{"compound": "Hf₂ReS₃Se₃", "space_group": "Cm", "method": "HSE06 hybrid DFT", "DOS within ~0.2 eV of E_F [states/eV per atom]": 0.104}
{"compound": "HfZr3Mo2Si4", "space_group": "Amm2", "method": "PET-OMAD-S (machine-learned potential)", "atomic volume [Å^3/atom]": 17}
{"compound": "CaPS₃", "space_group": "R-3", "system": "+3% uniaxial strain along [1-100]", "method": "HSE06+D3", "computed minimum direct energy gap [eV]": 3.903, "total energy per atom referenced to zero strain [meV/atom]": 3.774, "uniaxial stress (tension positive) [GPa]": 1.714}
{"compound": "NbW₄Cr₅", "space_group": "P4/mmm", "method": "HSE06 hybrid DFT", "remark": "doubtful: the cells may be in different spin or electronic states, so their differences needn't come from the stated change", "formation enthalpy [eV/atom]": 0.5}
{"compound": "Nb2MnAu9", "space_group": "P4/mmm", "method": "optB86b-vdW", "DOS within ~0.4 eV of E_F [states/eV per atom]": 1.304, "electron spin polarization in an energy window around E_F [%]": -14.73, "maximum spin magnetic moment on a single atom [Bohr magnetons]": 4.069}
{"compound": "BaTl₂Se₂O₈", "space_group": "R-3m", "method": "SevenNet-0 (machine-learned potential)", "bulk modulus K [GPa]": 13}
{"compound": "C₂₈H₁₄O₆", "space_group": "P2₁/c", "system": "at 8 GPa", "method": "r²SCAN+D3(BJ)", "directional harmonic mean hole mass ⟨1/m_h*⟩⁻¹ [m₀]": 1.405}
{"compound": "Ga₄Al₃NSb₆", "space_group": "R3m", "method": "r2SCAN meta-GGA", "formation enthalpy [eV/atom]": -0.1}
{"compound": "SiSSe", "space_group": "P2₁/c", "system": "+2% uniaxial strain along [001], other dimensions held", "method": "rev-vdW-DF2", "median optical excitation energy [eV]": 5.931, "total energy per atom referenced to zero strain [meV/atom]": 1.705, "uniaxial stress (tension positive) [GPa]": 1.193}
{"compound": "CuFeO₂", "space_group": "P6₃/mmc", "system": "spins up-up-down-down", "method": "HSE06 hybrid DFT", "magnetic moment per atom [Bohr magnetons per atom]": 0.0, "experimental value": "CuFeO2 (delafossite, rhombohedral, R-3m): saturation moment per atom = 1.25 μB (powder, in a saturating field, 8 K, pulsed-field magnetization)"}
{"compound": "C₄F₆", "space_group": "R-3m", "system": "+3% biaxial strain in the (0001) plane", "method": "SevenNet-l3i5+D3(BJ) (machine-learned potential)", "min. optical phonon freq. at Γ (imag. as negative) [cm⁻¹]": -38.81}
{"compound": "TaCo₂B₄", "space_group": "Immm", "method": "AM05", "atomic volume [Å^3/atom]": 8}
{"compound": "TaSn₂S₂Se₄", "space_group": "C2/m", "method": "rev-vdW-DF2", "DOS within ~0.2 eV of E_F [states/eV per atom]": 0.244}
{"compound": "ordered CdS₀.₆Se₀.₄", "space_group": "Cm", "method": "DFT (PBEsol)", "electron effective mass m* [m₀]": 0.08}
{"compound": "Ti2FeIr", "space_group": "P4/mmm", "method": "WC", "magnetic moment per atom [Bohr magnetons per atom]": 0.2}
{"compound": "Hg₃Zn₅S₇Se", "space_group": "P3m1", "method": "WC", "remark": "doubtful: it includes the strain energy of another functional's geometry", "formation enthalpy [eV/atom]": -0.5}
{"compound": "Sn₃S", "space_group": "Pmm2", "system": "+1% biaxial strain in the (001) plane", "method": "PET-OMAD-S (machine-learned potential)", "atomic volume [Å^3/atom]": 26}
{"compound": "MnP-type ZrTe", "space_group": "Pnma", "system": "+3% shear strain between [010] and [001]", "method": "DFT (PBEsol)", "DOS within ~0.2 eV of E_F [states/eV per atom]": 0.411, "total energy per atom referenced to zero strain [meV/atom]": 3.282, "σ_shear [GPa]": 1.467}
{"compound": "SnSbF₅", "space_group": "P1", "method": "vdW-DF-C09", "remark": "doubtful", "electron effective mass m* [m₀]": 1.47}
{"compound": "NbMo₇", "space_group": "P4/mmm", "system": "at 5 GPa", "method": "r2SCAN meta-GGA", "atomic volume [Å^3/atom]": 16}
{"compound": "GeF₄", "space_group": "I-43m", "system": "at 1 GPa", "method": "HSE06+BSE", "median optical excitation energy [eV]": 13.03}
{"compound": "alpha-NiMoO4", "space_group": "C2/m", "system": "+0.8% biaxial strain in the (100) plane", "method": "B3PW91", "maximum spin magnetic moment on a single atom [Bohr magnetons]": 1.702, "experimental value": "unstrained NiMoO4 (C2/m): ordered moment = 1.45 μB (for Ni, 1.5 K, neutron powder diffraction)"}
{"compound": "Ni₃AgPb₂Bi", "space_group": "Cm", "method": "MACE-MPA-0 (machine-learned potential)", "Hill-averaged shear modulus G_H [GPa]": 24.79, "Young's modulus (Voigt–Reuss–Hill average) [GPa]": 66.85, "ν_H": 0.348, "polycrystalline longitudinal sound velocity [km/s]": 3.112, "isotropic aggregate V_S [km/s]": 1.501, "θ_D^el [K]": 186.4}
{"compound": "TiNbSb", "space_group": "I4mm", "method": "vdW-DF-cx", "computed band gap [eV]": 0.0}